Simulation summary

| Formula | Space group | System | Functional | Remark | Result | experiment |
|---|---|---|---|---|---|---|
| full-Heusler GaFeCo$_{2}$(1 1 0) surface | - | - | r²SCAN | - | r²SCAN adsorption energy E$_{ads}$ of molecularly adsorbed NH$_{3}$ -0.67 eV | - |
| HgCu$_{2}$SiTe$_{2}$S$_{2}$(1 0 0) surface | C2 | - | RPBE | - | hydrogen adsorption energy calculated with the RPBE functional 1.10 eV | - |
| Y3U2Ru4 | C2/m | - | r²SCAN | - | modulus of elasticity in shear 47 GPa; tensile modulus 123 GPa | - |
| Bi$_{2}$Ge$_{2}$Se$_{5}$(0001) surface | P$\bar{3}$m1 | - | r²SCAN | - | surface energy σ 0.0 J m⁻² | - |
| Pd$_{2}$La$_{2}$Ge | C2/c | compare: mixture | DFT-LDA | - | DFT-LDA bandgap E$_{g}$ 0.00 eV | - |
| Hg8Tl | I4/mmm | - | r2SCAN+rVV10 | - | magnetic moment 0.0 μ_B/atom | - |
| Ni$_{7}$MnAs$_{2}$(1 0 2) surface | I4/mmm | - | r²SCAN | - | surface energy σ 1.6 J m⁻² | - |
| AlCo$_{2}$Gd$_{2}$C | Immm | - | r²SCAN | - | formation energy -0.3 eV/atom | - |
| InTe2 | Pnnm | - | r2SCAN+rVV10 | - | crystal density 5.70 g cm⁻³; energy above the lowest-energy combination of other phases 61 meV atom⁻¹; cohesion energy 2.85 eV/atom | - |
| ordered Sr$_{0.5}$Ca$_{0.5}$O$_{2}$ | C2/m | - | r²SCAN | - | crystal density 4.09 g cm⁻³; energy above the lowest-energy combination of other phases 48 meV atom⁻¹; cohesion energy 4.60 eV/atom | - |
| Y3Cu3Sb4 | I-43d | - | a fit to the RPA's screening (on r2SCAN's bands) | - | reciprocal screening length 1.31 Å⁻¹ | - |
| Lu2Ru2O7 | Fd-3m | - | r²SCAN | - | crystal density 8.69 g cm⁻³; energy above the lowest-energy combination of other phases -16 meV atom⁻¹; cohesion energy 6.16 eV/atom | - |
| GdB | R$\bar{3}$m | - | r2SCAN+rVV10 | - | energy cost of exfoliation per unit area (ΔE$_{exf}$) 113.62 meV Å⁻² | - |
| CdBaS$_{2}$ | Pnma | - | HSEsol | - | volume per atom 26 A^3/atom | volume 26.38 Å³/atom (diffraction) |
| Ca5FeSi6O18 | P-1 | - | r²SCAN | - | modulus of elasticity in shear 51 GPa; tensile modulus 132 GPa | - |
| Sc$_{3}$BiTe$_{2}$ | Immm | - | r2SCAN, Reuss's bound at 300 K | - | r2SCAN-calculated K$_{Reuss}$ at 300 K 61.2 GPa | - |
| ordered Mg$_{0.8}$Cd$_{0.2}$Se | Cmc2$_{1}$ | - | r2SCAN+rVV10 | - | formation energy -1.3 eV/atom | - |
| Mn$_{5}$Cu$_{2}$NdO$_{12}$(1 2 1) surface | Immm | - | r²SCAN | - | surface energy σ 1.5 J m⁻² | - |
| Nb$_{8}$CuLi$_{23}$O$_{32}$ | Cm | gap: HSE06, wavelength: 589, thickness: 500 | r2SCAN with independent particles and HSE06's gap, at 589 nm | - | real part of the refractive index at 589 nm (provided the direct gap exceeds the photon energy) 2.02; birefringence at 589 nm (if below the direct band gap) 0.051 | - |
| Zr2PtAl3 | P63/mmc | (10-10) surface | r²SCAN | - | work function Φ 3.7 eV | - |
| K4SrU3O12 | Im-3m | - | r²SCAN | - | calculated bandgap energy 2.3 eV | - |
| AlGd$_{2}$Ge$_{6}$ | C2/m | - | r²SCAN | - | surface energy γ of the lowest-energy face in its most stable termination 0.85 J m⁻²; work function of the most stable termination of the lowest-energy surface 4.91 eV | - |
| CuSbSe | Pnma | - | HSE | - | calculated smallest direct band-gap energy E$_{g}$,dir 0.59 eV; calculated band gap including spin-orbit coupling 0.32 eV | - |
| Ga$_{2}$Mn$_{2}$S$_{5}$ | P$\bar{3}$m1 | - | r2SCAN+rVV10 | - | volume per atom 20 A^3/atom | - |
| InTi$_{2}$N MAX phase | - | isolated Co solute atom | r²SCAN | - | enthalpy of dissolution per Co atom 0.22 eV; solution energy of Co referenced to its chemical potential at saturation 0.62 eV; Co impurity relaxation volume Ω$_{rel}$ -5.8 Å³ | - |
| Bi$_{4}$Pb$_{5}$(2 0 $\bar{1}$) surface | C2/m | - | r2SCAN+rVV10 | - | work function Φ 3.9 eV | - |
| Ti$_{3}$AlC$_{2}$ (titanium aluminum carbide 312) | P6$_{3}$/mmc | isolated Pt solute atom | r²SCAN | - | enthalpy of dissolution per Pt atom -1.09 eV; solution energy of Pt referenced to its chemical potential at saturation 1.32 eV; Pt impurity relaxation volume Ω$_{rel}$ -1.1 Å³ | - |
| PbCu2SiS4 | P3221 | - | HSE | - | calculated smallest direct band-gap energy E$_{g}$,dir 2.56 eV | - |
| ordered Mg$_{1.5}$Zn$_{0.5}$Au(1 0 0) surface | Cmmm | - | r²SCAN | - | work function Φ 4.0 eV | - |
| scheelite-type BaWO4 | I41/a | - | r2SCAN+rVV10 | - | calculated bandgap energy 5.2 eV | - |
| Ga$_{15}$OsSi$_{8}$Te$_{8}$ | C2 | - | r2SCAN+rVV10 | the magnetic order is undecided | maximum on-site magnetic moment 0.35 μB; net magnetization 0.01 T; magnitude of the spin polarization at the Fermi level 66 %; ferromagnetic stabilization energy relative to the lowest competing magnetic order 3 meV per magnetic atom | - |
| MgZn4Te5 | I-4 | (312) surface, against: ZnTe | r2SCAN+rVV10 | - | semilocal ionization energy 5.53 eV; χ (semilocal DFT) 3.47 eV | - |